{"compound": "V₃Ge", "space_group": "Cmcm", "method": "PET-OMAD-S (machine-learned potential)", "K0 [GPa]": 179, "observed": "V3Ge (Pm-3n): bulk modulus = 173 GPa (4.2 K)"}